DFT results

formula  symmetry  case  functional  remark  result  experimental value
VMo2Si3C6  P3m1, No. 156  uniaxially strained by +1% along [1-100]  r2SCAN meta-GGA  -  volume 11.3 Å³ per atom  -
Cd3Hg2S3Te2  I-4m2, No. 119  uniaxially strained by +2.4% along [001]  SOGGA11  -  volume 32.4 Å³ per atom  -
Hf3Ta2C3N2  I4/mmm, No. 139  -  SevenNet-0 (machine-learned potential)  -  elastic constant C44 89.93 GPa; Poisson's ratio (Hill average) 0.306; longitudinal speed of sound in a polycrystal 5.732 km/s; transverse speed of sound in a polycrystal 3.031 km/s; elastic Debye temperature 444.4 K  -
TaGe2 (tantalum digermanide)  I4/mmm, No. 139  -  r2SCAN+rVV10  -  calculated band gap 0.00 eV  TaGe2 (phase not stated): band gap = 0 eV (metallic, no gap)
Ta2Ni2AlIn intermetallic  P-4m2, No. 115  -  HSE06 hybrid DFT  -  volume 16.5 Å³ per atom  -
lanthanum copper oxide La4CuO7  C2/m, No. 12  under an applied pressure of 5 GPa  r2SCAN meta-GGA  -  density of states within about 0.4 eV of the Fermi level 0.061 states/eV per atom  -
TiNb2Si2C5  P3m1, No. 156  -  r2SCAN meta-GGA  -  volume 12.4 Å³ per atom  -
chromium silver selenide Cr6AgSe8  R-3, No. 148  in the Mo6AgSe8 lattice  OFR2  -  calculated band gap 0.00 eV  -
ZrPt2Sn intermetallic  P42/mmc, No. 131  -  DFT (PBEsol)  -  volume 18.5 Å³ per atom  -
NiAs-type vanadium monosulfide  -  -  DFT (PBEsol)  -  volume 12.9 Å³ per atom  volume = 14.21 Å³/atom (diffraction)
Fe2Ir3  C2/m  spins parallel  DFT-LDA  -  density of states within about 0.4 eV of the Fermi level 1.283 states/eV per atom; spin polarisation near the Fermi level 4.05 %; largest spin moment on one atom 1.860 μB  -
Co2Rh3Pt2 intermetallic  C2/m, No. 12  -  r2SCAN meta-GGA  -  mean distance from the Co site to its 12 nearest neighbours 2.664 Å  -
Co3Cu2AgIn2 intermetallic  R3m, No. 160  -  HSE06 hybrid DFT  -  net moment 0.72 μB per atom  -
rubidium manganese iodide Rb2MnI4  I4/mmm, No. 139  -  HSE06 hybrid DFT  not the ground state  net moment 0.71 μB per atom  -
Pd5Al  Pmmn  -  EAM (force field)  -  bulk modulus 161 GPa  -
Cd7HgSe7Te  P3m1  -  r2SCAN meta-GGA  -  energy of formation -0.65 eV per atom  -
C18H10Cl2O2S2  P-1, No. 2  -  DFT-LDA  doubtful: it includes the strain energy of another functional's geometry  energy of formation -0.14 eV per atom  -
zirconium carbide Zr6C  P-31m, No. 162  -  PET-OMAD-S (machine-learned potential)  -  elastic constant C44 38.60 GPa; Poisson's ratio (Hill average) 0.305; longitudinal speed of sound in a polycrystal 4.727 km/s; transverse speed of sound in a polycrystal 2.502 km/s; elastic Debye temperature 305.7 K  -
Ta2Cr intermetallic  I4/mmm, No. 139  uniaxially strained by +1% along [110]  HSE06 hybrid DFT  -  density of states within about 0.2 eV of the Fermi level 0.828 states/eV per atom; mean Fermi velocity 4.264 10⁵ m/s; energy relative to the unstrained cell 0.551 meV/atom; uniaxial stress, positive in tension 0.788 GPa  -
Ti4PtNiAl6 intermetallic  Imm2, No. 44  +1% biaxial strain in (001), no Poisson relaxation  r2SCAN meta-GGA  -  density of states within about 0.4 eV of the Fermi level 0.672 states/eV per atom; energy relative to the unstrained cell 2.982 meV/atom; mean in-plane stress, positive in tension 3.027 GPa  -
Ga2TeSe  P-6m2, No. 187  -  rSCAN  doubtful: it includes the strain energy of another functional's geometry  energy of formation -0.55 eV per atom  -
AuCuZn2 intermetallic  Pmmn, No. 59  under biaxial strain of -1.6% in the (001) plane  DFT (PBEsol)  -  density of states within about 0.2 eV of the Fermi level 0.294 states/eV per atom; energy relative to the unstrained cell 1.785 meV/atom; mean in-plane stress, positive in tension -1.005 GPa  -
Be2Si2P3As  P1, No. 1  P1 chemical order, 58% hetero-pairs  PET-OMat-S+D3(BJ) (machine-learned potential)  -  transverse speed of sound in a polycrystal 4.623 km/s; elastic Debye temperature 594.8 K  -
KH3Cu2S2O10  C2/m  -  DFT (PBEsol)  -  net moment 0.11 μB per atom  -